Computed values

Sr₂BiNbO₆ [R-3] by DFT-r2SCAN (remark: without LO-TO splitting) => highest optical phonon frequency at Γ 745 cm-1
FeCu₂In₄ [I4/mmm] by PBEsol+SOC (remark: not the ground state) => magnetization M 0.23 Bohr magnetons per atom
1T-chromium ditelluride by r2SCAN+rVV10 => softest optical mode frequency at q = 0 (negative if unstable) 103.2 cm-1
ordered SrTa₀.₅Nb₀.₅F₇ [Pm] by DFT (LDA) => hole eff. mass (directional harmonic avg.) 3.912 m_0
sodium lutetium sulfide (NaLuS₂) [R-3m], biaxially strained by +3% in the (0001) plane by DFT-PBEsol => atomic volume 22.0 Å3/atom [lab value: unstrained NaLuS2 (R-3m): volume = 21.69 Å³/atom (300 K, diffraction)]
ordered Zn₀.₅Cd₀.₅SnP₁.₅As₀.₅ [P1] by SG4 (remark: doubtful: it includes the strain energy of another functional's geometry) => formation enthalpy -0.09 eV atom⁻¹
Ga₄PBi₃ [R3m] by DFT-PBEsol (remark: without LO-TO splitting) => highest optical phonon frequency at Γ 322 cm-1
Ba₂CuAuO₄ [P4/mmm], biaxially strained by -2% in the (100) plane by PBEsol+DMFT => max. long-lived d moment (PM state) 0.019 μB, maximum instantaneous local moment of a d shell 0.488 μB, effective mass enhancement 1.002
ZrMo₂SiC₄ [P3m1], biaxially strained by -0.5% in the (10-10) plane by DFT-r2SCAN => length of lattice vector c 10.08 angstrom, calculated density 5.815 g/cm^3, mean nearest-neighbour (NN) spacing 1.981 angstrom, shortest Si–X distance (X in the first shell) 1.853 angstrom, longest Si–X distance (X = first-shell neighbor) 2.047 angstrom, ε_⊥ (normal to the (10-10) plane) 0.469 %
chalcostibite copper antimony disulphide by DSH => theoretical band gap 1.77 eV [lab value: band gap = 1.5 eV (approximate)]
In₄Al₃As₂Bi₅ [R3m], constrained to the In₄Al₃As₂Sb₅ lattice by DFT-PBEsol (remark: without LO-TO splitting) => highest optical phonon frequency at Γ 354 cm-1
CoPdPt₂N [P4/mmm], constrained to the CoPdNi₂N lattice by WC => magnetization M 0.36 Bohr magnetons per atom
Ca₂Ga₃Si [Cm] by BLYP => DOS near E_F (about ±0.2 eV) 0.381 states/eV per atom
sulfurous anhydride (SO₂) [P2₁2₁2₁], under 2 GPa pressure by r2SCAN+D3(BJ) => theoretical lowest direct band-gap energy E_dir 2.922 eV
Ti₂PtCuAl₂ [P-6m2] by MACE-MPA-0 (machine-learned potential) => softest optical mode frequency at q = 0 (negative if unstable) 75.26 cm-1
tin(IV) oxide (SnO₂) [C2/m] by N12 => atomic volume 12.8 Å3/atom [lab value: SnO2 (P42/mnm): volume = 11.92 Å³/atom (diffraction)]
ordered In₂.₅Al₀.₅N₂As [P3m1] by HISS => theoretical band gap 0.00 eV
Sr₂Mn₂OTe₂F₂ [I4/mmm] by SevenNet-l3i5 (machine-learned potential) (remark: without LO-TO splitting) => highest optical phonon frequency at Γ 453 cm-1
AuBiS₂ [R-3m] by DFT-r2SCAN => formation enthalpy -0.27 eV atom⁻¹
CsRbHOCl [P1] by GAM => VRH shear modulus G 4.12 GPa, Hill Young's modulus E_H 11.12 GPa, ν_VRH 0.350, longitudinal wave velocity of the polycrystalline aggregate 2.385 km/s, v_t (polycrystal) 1.145 km/s
TlNbO4 [Pnc2] by DFT-r2SCAN => static k value 27.3
Al2PSb [P3m1], +1% biaxial strain in the (0001) plane by DFT-HSE06 => theoretical lowest direct band-gap energy E_dir 0.869 eV, energy relative to the unstrained structure 2.262 meV atom⁻¹, mean in-plane stress (negative in compression) 1.481 GPa
scheelite-type strontium molybdate(VI) [I4₁/a] by r2SCAN+D3(BJ)-ATM => softest optical mode frequency at q = 0 (negative if unstable) 96.36 cm-1, average electronic part of the relative permittivity 3.483, orientationally averaged refractive index in the long-wavelength limit 1.866, birefringence Δn (n_e − n_o) 0.003 [lab value: refractive index = 1.91 (at 589 nm)]
LuInC₃N₆ [R3c] by DFT-PBEsol => formation enthalpy -0.39 eV atom⁻¹
BaSrZnB₂O₆ [Cm] by MACE-MPA-0 (machine-learned potential) => softest optical mode frequency at q = 0 (negative if unstable) 78.08 cm-1
CoCuPd₈ [Cmmm] by EAM (force field) (remark: without LO-TO splitting) => highest optical phonon frequency at Γ 232 cm-1
Zr3S2Se2Te2 [C2/m] by rVV10 => DOS near E_F (about ±0.4 eV) 0.244 states/eV per atom, VRH shear modulus G 19.56 GPa, Hill Young's modulus E_H 48.23 GPa, highest Γ-point phonon frequency of the simulation cell 301.5 cm-1, ν_VRH 0.233
Ga₅N₂As₃ [R3m] by DFT-PBEsol (remark: without LO-TO splitting) => highest optical phonon frequency at Γ 581 cm-1
AuCuInGaTe₄ [I-4] by optPBE-vdW => atomic volume 31.7 Å3/atom
SrYAu₂Zn₂ [C2/m] by HSEsol => atomic volume 22.6 Å3/atom
ordered CsBa₀.₂₅Sr₀.₇₅Bi [I-42m] by DFT-r2SCAN => atomic volume 51.9 Å3/atom
RuSi₄P₄ [P1] by DFT-r2SCAN => a 4.952 angstrom, b 5.652 angstrom, length of lattice vector c 6.180 angstrom, calculated density 3.700 g/cm^3, mean nearest-neighbour (NN) spacing 2.271 angstrom